When 6H-cadmium iodide in P3m1 is calculated with SevenNet-l3i5+D3(BJ) (machine-learned potential), the formation energy per atom is -0.86 eV per atom. In experiments on CdI2 (hexagonal), the formation enthalpy is -203.3 kJ/mol (298 K).
We ran PET-MAD-S 1.6 (machine-learned potential) on InTe3 in R3m and found that its formation energy per atom is -0.04 eV per atom.
We ran LDA on TiCu in R-3m and found that its formation energy per atom is 0.10 eV per atom. As measured, TiCu (P4/nmm) has a formation enthalpy of -22.25 kJ/mol, or -0.1153 eV/atom (calorimetry).
We ran PBEsol on cesium lead iodide dibromide in P4/mmm (remark: doubtful: it includes the strain energy of another functional's geometry) and found that its formation energy per atom is -1.33 eV per atom.
When K2AuAlI6 in P4/mmm is calculated with WC (remark: doubtful: it includes the strain energy of another functional's geometry), the formation energy per atom is -0.93 eV per atom.
When Li6CSe in P-6m2 is calculated with r2SCAN (remark: doubtful), the formation energy per atom is -0.34 eV per atom.
We ran LDA on ZrSiC2 in P63mc and found that its formation energy per atom is 0.02 eV per atom.
When Mn5Co3N2 in Pmm2 is calculated with PET-OMat-S (machine-learned potential), the formation energy per atom is -0.13 eV per atom.
When SrAl2TiO6 in I-42m is calculated with SevenNet-l3i5 (machine-learned potential), the formation energy per atom is -2.80 eV per atom.
We ran PBE on VCrO3 in R32 (remark: not the ground state) and found that its formation energy per atom is -2.06 eV per atom.
When RuRh in Pm-3m is calculated with PBE, the formation energy per atom is 0.51 eV per atom.
When CsScPBr in R3m is calculated with PBE, the formation energy per atom is -1.24 eV per atom.